With r2SCAN+D3(BJ), we obtain for Bi2O3 in Fd-3m (-0.5% biaxial strain in the (111) plane) a unit cell dimension a of 11.16 Å, a density of 8.908 g/cm3, a mean NN distance of 2.117 Å, a shortest O–X distance (X in the first shell) of 2.117 Å, a maximum first-shell bond length around oxygen of 2.118 Å and a lattice strain Δd/d_0 of the (111) planes of 0.334 %. Experiment gives unstrained Bi2O3 (bismite, P21/c) a density of 9 g/cm³. Calculations on ordered Sn0.25Ge0.25Si0.5O2 in Pm (P = 5 GPa) with revPBE+D3(BJ) yield an electron effective mass m* of 0.33 m₀. With LDA, we obtain for titanium dioxide in P42/nmc (remark: without LO-TO splitting) a highest optical phonon frequency at Γ of 701 cm^-1. When TiO2 (rutile, P42/mnm) is measured, the highest zone-centre phonon is 826 cm⁻¹ (B2g, highest Raman-active mode). With CHGNet 0.3.0 (machine-learned potential), we obtain for beta-quartz silica (+1% uniaxial strain parallel to [0001]) a total energy per atom referenced to zero strain of 0.352 meV per atom and an axial stress under uniaxial loading (tensile positive) of 0.825 GPa. With WC, we obtain for GeTiO3 in Pm-3m (remark: doubtful) a directionally averaged hole effective mass (harmonic mean) of 1.439 m₀. With PET-MAD-S 1.6 (machine-learned potential), we obtain for LiAsSe2 in Cc a ΔH_f of -0.64 eV/atom. With SevenNet-l3i5 (machine-learned potential), we obtain for Zr3S in P6322 (remark: doubtful: it relaxed to a cell whose proportions differ from the given one's by over 8%) a V/N of 21.9 Å³ per atom. Calculations on ordered Ba0.5Sr0.5WO4 in I-4 with LDA yield a wavenumber of the lowest-lying optical phonon at the Brillouin zone centre (negative if imaginary) of 57.68 cm^-1. With PBE, we obtain for cubic gallium arsenide a V/N of 23.7 Å³ per atom. As measured, it has a volume of 22.59 Å³/atom (diffraction). With r2SCAN, we obtain for CaCu5-type lanthanum pentanickel a V/N of 14.0 Å³ per atom. In the lab, it shows a volume of 14.42 Å³/atom (diffraction). With MACE-MPA-0 (machine-learned potential), we obtain for ordered InGa0.5Al0.5Se3 in P-6m2 a compression modulus of 58 GPa. With r2SCAN, we obtain for manganese bismuth in P63/mmc an electronic density of states near the Fermi level (within about 0.2 eV) of 0.388 states/eV per atom, a mean Fermi speed of 5.911 10⁵ m/s, a spin polarization around the Fermi energy of -2.11 % and a maximum spin magnetic moment on a single atom of 3.786 μB. In the lab, it shows an ordered moment of 3.9 μB (for Mn, at 5 K, by neutron diffraction, on a single crystal). Calculations on ordered Rb0.5Na3.5FeO3 in C2/m with PBE+U yield a maximum spin magnetic moment on a single atom of 3.680 μB. With LDA, we obtain for ZrTaNbN3 in Imm2 ((001) biaxial strain, ε = -1.2%) an electronic density of states near the Fermi level (within about 0.2 eV) of 0.363 states/eV per atom, a total energy per atom referenced to zero strain of 6.064 meV per atom and a direction-averaged in-plane stress σ_ip (positive for tension) of -7.497 GPa. Calculations on RhIrO4 in Cmmm (shear strain of +3.38% between the [100] and [001] directions) with r2SCAN yield an electronic density of states near the Fermi level (within about 0.2 eV) of 0.516 states/eV per atom, a total energy per atom referenced to zero strain of 4.676 meV per atom and a shear stress of 4.180 GPa. Calculations on ZrTi2O in Cmmm with PBE yield a V/N of 15.2 Å³ per atom. In the lab, it shows a volume of 15.04 Å³/atom (diffraction). Calculations on epsilon-FeSi in P213 with MACE-MPA-0 (machine-learned potential) (remark: without LO-TO splitting) yield a highest optical phonon frequency at Γ of 382 cm^-1. In the lab, it shows a highest zone-centre phonon of 436 cm⁻¹ (cubic B20, Raman scattering). Calculations on FePtPdNi in Pmmm (-1% uniaxial strain parallel to [001]) with PBE yield a net magnetic moment μ of 1.18 μB/atom. Calculations on Pb5SnS4Se2 in P1 with PBEsol (remark: doubtful: the k-mesh, or the interpolation on it, may be too coarse) yield a shortest Se–X distance (X in the first shell) of 2.983 Å and a maximum first-shell bond length around selenium of 3.039 Å. With PET-OMat-S (machine-learned potential), we obtain for BiVTe4 in P-6m2 (remark: doubtful: it includes the strain energy of another functional's geometry) a ΔH_f of -0.04 eV/atom. With PBE+D3(BJ), we obtain for ordered AlSe0.75S0.25 in P3m1 ((0001) biaxial strain, ε = +3%) a computed VBM–CBM gap of 1.05 eV. With PBEsol, we obtain for ScAlAs2 in P4/mmm (remark: without LO-TO splitting) a highest optical phonon frequency at Γ of 268 cm^-1. With PBEsol, we obtain for PtCu in C2/m (C2/m ordering) a ΔH_f of -0.11 eV/atom. Calculations on alpha-gallium nitride ((0001) biaxial strain, ε = +0.5%) with PET-MAD-S 1.6+D3(BJ) (machine-learned potential) yield a V/N of 11.4 Å³ per atom. Experimentally, unstrained GaN (P63mc) has a volume of 11.52 Å³/atom (diffraction). Calculations on orthorhombic calcium hydride (shear strain of +4.5% between the [001] and [100] directions) with PBE0@PBE yield a computed VBM–CBM gap of 4.83 eV. With PBEsol, we obtain for Pd4GeV in P-6m2 a ΔH_f of -0.25 eV/atom. Calculations on Fe7CoNi6 in P4/mmm (-1.2% uniaxial strain parallel to [001]) with PBEsol yield a V/N of 10.7 Å³ per atom. Calculations on an atomically thin sheet of H2CdO2 (under an in-plane biaxial strain of -2%) with PBEsol yield a wavenumber of the lowest-lying optical phonon at the Brillouin zone centre (negative if imaginary) of 225.5 cm^-1. Calculations on In3AsSb2 in P3m1 with PBE yield a density of 5.366 g/cm3, a mean NN distance of 2.774 Å, a unit cell dimension a of 4.590 Å, a lattice parameter c of 11.24 Å and a mean distance d_avg of the 4 nearest atoms from the In site of 2.812 Å. Calculations on tetragonal barium peroxide in I4/mmm (biaxially strained by +2% in the (110) plane, cell otherwise fixed) with PBE yield a total energy per atom referenced to zero strain of 5.284 meV per atom and a direction-averaged in-plane stress σ_ip (positive for tension) of 2.686 GPa. With SevenNet-l3i5 (machine-learned potential), we obtain for Nb2Se5 in C2/m a V/N of 34.8 Å³ per atom. Calculations on germanium monosulfide in R3m ((0001) biaxial strain, ε = -1.5%) with PBE yield a total energy per atom referenced to zero strain of 2.823 meV per atom and a direction-averaged in-plane stress σ_ip (positive for tension) of -1.406 GPa.